HSE run on Mg2Ti3O8 (P4332) finished: computed bandgap = 5.25 eV
r²SCAN run on Co2NiCuAl6 intermetallic (P3m1, #156) finished: computed bandgap = 0.00 eV
a learned potential, on a structure that the potential relaxed and DFT didn't run on ruthenium arsenide RuAs (P4/nmm, #129) finished: MLIP-relaxed volume (no DFT relaxation) = 19.58 Å^3/atom, MLIP formation energy (MLIP-relaxed structure, no DFT relaxation) = 0.104 eV/atom, ΔE_MLIP vs. competing phases (MLIP-relaxed, not DFT-relaxed) = 462 meV/atom
r2SCAN+rVV10 run on molybdenum telluride MoTe2 (P-62c, #190) finished: density = 7.22 g/cc, formation energy with respect to competing phases = 20 meV/atom, E_coh = 3.96 eV/atom; vs lab value: MoTe2 (P63/mmc): density 7.7 g/cm³, cohesive energy 4.05 eV per atom (heats of formation)
r2SCANh run on Ag2CdGeTe2Se2 (C2) finished: E_f = -0.32 eV/atom
r2SCAN+rVV10 run on potassium copper zirconium sulfide KCuZrS3 (Cmcm, #63) finished: shear elastic modulus = 31 GPa, modulus of elasticity = 76 GPa
GGA-PBEsol run on KHf4N5 (R-3m) finished: magnetic moment per atom = 0.00 μB per atom
HSE run on trirutile MgTa2O6 finished: computed lowest direct bandgap = 4.48 eV, computed Eg^SOC = 4.45 eV; vs lab value: optical gap 4.28 eV (at an unstated temperature, from the absorption edge in transmission, on a single crystal)
GGA-PBEsol run on NaSc5Ir4Au2 intermetallic (P4/mmm, #123) finished: area-averaged γ of the equilibrium crystal shape (ECS) = 1.09 J/m², dominant facet family's share of the equilibrium crystal shape (ECS) area = 53 %, particle flatness (Wulff model) = 2.45, elongation of the equilibrium crystal shape = 1, sphericity of the Wulff shape = 0.79, E_f of a 5 nm nanoparticle = -0.674 eV/atom
r²SCAN run on AgMgZnAlTe4 (I-4, #82) finished: E_f = -0.62 eV/atom
r²SCAN run on Ni5Ge2 (Cmmm) finished: E_f = -0.21 eV/atom
r2SCANh run on magnesium cadmium sulfide Mg3CdS4 (P-43m, #215) finished: computed bandgap = 3.90 eV
r2SCAN+rVV10 run on lithium palladium bromide Li2PdBr4 (Cmce, #64) finished: compression modulus = 24 GPa
r²SCAN run on Ni43Au14Al2 (P-3) finished: E_f = 0.02 eV/atom
HSE06 with spin-orbit coupling where it matters, at 300 K run on Be4TeSe3 (Pmn2_1, #31), carriers: holes finished: hole density-of-states effective mass (HSE06) = 0.51 m_e
r²SCAN run on Fe6Ga5 intermetallic (C2/m, #12) finished: magnetic moment per atom = 1.35 μB per atom
r²SCAN run on ZnGeI2Br4 (C2/c, #15) finished: E_f = -0.69 eV/atom
r²SCAN run on Fe9Al (P4/nmm) (remark: the magnetic order is undecided) finished: maximum magnetic moment on an individual atom = 2.82 μ_B, saturation magnetization = 0.00 T, magnitude of the spin polarisation of the Fermi-level density of states = 0.00 %, magnetic energy difference ΔE = E_other − EFM (lowest-energy other order) = -1 meV per magnetic atom
r2SCAN+rVV10 run on Rb2K2OCl2 (I4/mmm, #139) finished: compression modulus = 20 GPa
HSE run on sodium actinium selenide NaAc5Se8 (I-4, #82) finished: computed bandgap = 2.72 eV
HSE run on MgAlO(BO3) (Pmc2_1, #26) finished: computed lowest direct bandgap = 5.96 eV
r²SCAN run on Hf2Ru5Ga2 intermetallic (P-3m1, #164) finished: shear elastic modulus = 89 GPa, modulus of elasticity = 235 GPa
r2SCAN+rVV10 run on GdBi17Te17Se18S (Cm, #8), (20-3) slab finished: specific surface energy = 0.22 J/m²
HSE run on potassium copper hafnium selenide KCuHfSe3 (Cmcm, #63) finished: average volume per atom = 24.4 Å^3/atom